DFT results

With PBE, we obtain for hexagonal K₂MnF₆ a ΔH_f of -2.7 eV/atom. With r2SCAN, we obtain for Hf2IrGe (Cm) a ΔH_f of -0.9 eV/atom. Calculations on LiIrSi (Pnma) with r2SCAN yield a magnetic moment per atom of 0.0 Bohr magnetons per atom. Calculations on Sr₂MgMoO₆ (I4/m) with r2SCAN yield a r2SCAN electronic dielectric constant of 4.42. With r2SCAN, we obtain for SrFe₂N₃ (Cmc2₁) a ρ of 5.12 g/cm^3, a decomposition energy (negative if stable) of 32 meV per atom, a cohesive energy (E_coh) of 4.66 eV/atom and a total density of states (TDOS) at E_F of 0.45 per eV per atom. With r2SCAN+U, we obtain for Rb2MnGeCl6 (Fm-3m) a magnetic moment per atom of 0.0 Bohr magnetons per atom. When NpCl4 (I41/amd) is measured, the density is 4.92 g/cm³. Calculations on NpCl₄ (I4₁/amd) with r2SCAN yield a ρ of 4.78 g/cm^3, a decomposition energy (negative if stable) of -59 meV per atom and a cohesive energy (E_coh) of 4.05 eV/atom. With r2SCAN, we obtain for VFeCoBe (P4/nmm) a mean atomic volume of 10 Å^3/atom. With r2SCAN, we obtain for FeNiAs₂ (Pmn2₁) a mean atomic volume of 14 Å^3/atom. With r2SCAN+U, we obtain for AcBi2NiReO9 (Pna21) a computed lowest direct bandgap of 1.61 eV. With r2SCAN, we obtain for Nb₃WB₂C₃ (R3m) a mean atomic volume of 10 Å^3/atom. With r2SCAN+U, we obtain for Cr4B6O15 (R3) a ΔH_f of -2.5 eV/atom. With r2SCAN, we obtain for NaWSbO₆ (P2₁) a ρ of 6.48 g/cm^3, a decomposition energy (negative if stable) of 44 meV per atom and a cohesive energy (E_coh) of 5.16 eV/atom. With PBE, we obtain for ZrVSi (I4/mmm) a ρ of 5.74 g/cm^3, a decomposition energy (negative if stable) of 15 meV per atom, a cohesive energy (E_coh) of 6.13 eV/atom and a total density of states (TDOS) at E_F of 0.55 per eV per atom. Calculations on SrGeOsO₅ (C2/c) with r2SCAN yield a spin polarisation of the current along its most favourable direction of 0.0 %, a maximum altermagnetic spin splitting of 0.00 eV, an avg. altermagnetic splitting ΔE_avg of 0.000 eV and an energy gain of the most stable altermagnetic configuration over the lowest non-altermagnetic one of -1.4 meV per magnetic atom. Calculations on Cd₂HfF₈ (I4̄2m) with HSE06 yield a computed lowest direct bandgap of 7.28 eV. Calculations on PbICl (P4/nmm) (gap: HSE06, wavelength: 589, thickness: 500) with r2SCAN+rVV10 with independent particles and HSE06's gap, at long wavelengths yield a n(0) (IPA) of 2.53 and a long-wavelength birefringence in the independent-particle approximation of 0.088. With r2SCAN, we obtain for CaAu2F8 (I4/m) a ρ of 5.72 g/cm^3, a decomposition energy (negative if stable) of 67 meV per atom and a cohesive energy (E_coh) of 3.46 eV/atom. Experimentally, WS2 (C7, P63/mmc) has a formation enthalpy of -259.4 kJ/mol (298.15 K). Calculations on WS2 (P31m) with PBE yield a ΔH_f of -0.6 eV/atom. With r2SCAN, we obtain for NaLuAg₆O₈ (Pm3̄) a magnetic moment per atom of 0.0 Bohr magnetons per atom. With r2SCAN, we obtain for U₂Ni₂Bi (P4/mbm) a ρ of 12.96 g/cm^3, a decomposition energy (negative if stable) of 145 meV per atom, a cohesive energy (E_coh) of 4.69 eV/atom and a total density of states (TDOS) at E_F of 0.76 per eV per atom. With HSE06, we obtain for Cu3PS4 (Pmn21) a magnetic moment per atom of 0.0 Bohr magnetons per atom. Calculations on Cs₂TlBiCl₆ (Fm3̄m) with r2SCAN+rVV10 yield a ρ of 4.09 g/cm^3, a decomposition energy (negative if stable) of 34 meV per atom and a cohesive energy (E_coh) of 3.14 eV/atom. Calculations on Cs3Cu3Sb2 (P-3m1) with HSEsol yield a ΔH_f of -0.3 eV/atom. With r2SCAN+U+rVV10, we obtain for Mn2Ge5O12 (P-1) a ΔH_f of -1.9 eV/atom. With r2SCAN+rVV10, we obtain for Na₂RuIrO₆ (P2₁/c) a ΔH_f of -1.3 eV/atom. With r2SCAN+rVV10, we obtain for BaSr₃FeO₅ (Pmmm) a site magnetic moment (max.) of 3.24 Bohr magnetons, a J_s of 0.00 T and an energy advantage of parallel spin alignment over the best alternative arrangement of -114 meV per magnetic atom. With r2SCAN+U, we obtain for LiV(PO4)F2 (P-1) a mean atomic volume of 14 Å^3/atom. Experiment gives Li2MnO3 (C2/m) a formation enthalpy of -1230 kJ/mol (powder, quoted experimental value). Calculations on Li₂MnO₃ (Cmc2₁) with r2SCAN+U yield a ΔH_f of -2.2 eV/atom. Calculations on ReGa4 (P4/mmm) with r2SCAN yield a ρ of 8.39 g/cm^3, a decomposition energy (negative if stable) of 321 meV per atom, a cohesive energy (E_coh) of 3.60 eV/atom and a total density of states (TDOS) at E_F of 0.34 per eV per atom. With r2SCAN+U, we obtain for ZnMo₂O₂(P₂O₇)₂ (P4̄2₁c) a ΔH_f of -2.2 eV/atom. With PBE, we obtain for UHfTa2C4 (R-3m) a mean atomic volume of 12 Å^3/atom.